compound	space group	system	theory	remark	result	observed
CdZn₂O₃	Cm, monoclinic	under uniaxial strain of +0.75% in the [100] direction	PBE	-	unit-cell parameter a 12.58 Å; unit-cell parameter b 3.371 Å; cell parameter along the c axis 8.027 Å; mass per unit volume 5.857 g/cm^3; mean NN distance 2.032 Å; shortest O nearest-neighbour distance 1.965 Å	-
bismuth iron oxide	R3m, rhombohedral	-	PBE	-	unit-cell parameter a 5.667 Å; cell parameter along the c axis 7.172 Å; mass per unit volume 7.813 g/cm^3; mean NN distance 1.982 Å	BiFeO3 (R3c): density 8.31 g/cm³ (polycrystal, pycnometer)
Ti₂B	Fd-3m, cubic	-	PBEsol	-	DOS within ~0.4 eV of E_F 0.872 states/eV per atom	-
Rb₃Ge₃Br₂ClI₆	Cm, monoclinic	-1.5% equibiaxial strain in (001)	MACE-MPA-0+D3(BJ) (machine-learned potential)	-	elastic strain energy 1.286 meV per atom; average in-plane normal stress (+ tensile, − compressive) -0.357 GPa	-
GeSi₅N₈	I-4, tetragonal	-2% equibiaxial strain in (110)	LDA	-	calculated band gap 3.59 eV	-
Al₄N₃F₃	C2, monoclinic	+1% equibiaxial strain in (001)	PBEsol	-	m_h* (harmonic average over directions) 2.080 m_e	-
spinel MnNi₂O₄	-	-	PBEsol	not the ground state	mass per unit volume 5.846 g/cm^3; mean NN distance 1.889 Å; unit-cell parameter a 8.128 Å; mean distance between the nickel site and the 6 closest atoms 1.980 Å	-
Bi3AsSe6	-	sheet	PBE	-	average electron effective mass 0.12 m_e	-
GaAlO₃	Cm, monoclinic	+1.6% equibiaxial strain in (001)	PBE	-	elastic strain energy 5.350 meV per atom; average in-plane normal stress (+ tensile, − compressive) 5.457 GPa	-
tin difluoride	P4₁2₁2, tetragonal	-	PBE	doubtful	cell parameter along the c axis 8.584 Å; mean NN distance 2.120 Å; shortest Sn nearest-neighbour distance 2.120 Å	-
Na₂ZnSnO₄	C222₁, orthorhombic	-	MACE-MPA-0+D3(BJ) (machine-learned potential)	-	bulk modulus B_0 53 GPa	-
PbCdSn₂S₄	C2/m, monoclinic	-1.5% equibiaxial strain in (100)	LDA	-	V/N 22.4 A^3/atom	-
NbSiO₄	I4₁md, tetragonal	-	r2SCAN	doubtful: a missing or small moment may come from starting with too little spin, or none	calculated band gap 0.00 eV	-
SnGeSi2O8	Pm	-	MACE-MPA-0 (machine-learned potential)	-	formation energy from the elements -2.20 eV per atom	-
ScAlN₂	R-3m, rhombohedral	-	GW (G0W0 from PBE)	-	calculated minimum direct band gap 3.886 eV	-
rock-salt yttrium monoselenide	Fm-3m, cubic	-	LDA	without LO-TO splitting	highest-frequency Γ mode without LO–TO splitting 222 1/cm	-
tetragonal spinel zinc manganese oxide	-	under uniaxial strain of +2.4% in the [001] direction	PBEsol	not the ground state	V/N 10.9 A^3/atom	unstrained ZnMn2O4 (I41/amd): volume 10.80 Å³/atom (diffraction)
Mn2CdZn	P4/mmm	-	PBE	-	total magnetic moment per atom 1.61 μB/atom	-
Ni₂PAs	P-6m2, hexagonal	-	PET-OMAD-S (machine-learned potential)	-	V/N 13.0 A^3/atom	-
WMoS2Se2	-	sheet, +3.2% biaxial strain in its plane	Stillinger-Weber (force field)	-	lowest q = 0 optical phonon frequency ν_opt (minus sign if imaginary) 73.09 1/cm	-
GeHf₅N₈	I-4, tetragonal	-	LDA	-	calculated band gap 1.67 eV	-
GeSiCSn	P3m1, trigonal	under uniaxial strain of +3.6% in the [0001] direction	PBE+D3(BJ)	-	DOS within ~0.2 eV of E_F 0.096 states/eV per atom; elastic strain energy 16.30 meV per atom; stress along the uniaxial loading direction (positive for tension) 7.299 GPa	-
SnTiSe₄	-	2D form	AM05	-	work function φ 5.65 eV	-
zirconium monosulfide	P4/nmm, tetragonal	-	MACE-MPA-0 (machine-learned potential)	-	V/N 18.1 A^3/atom	volume 19.88 Å³/atom (diffraction)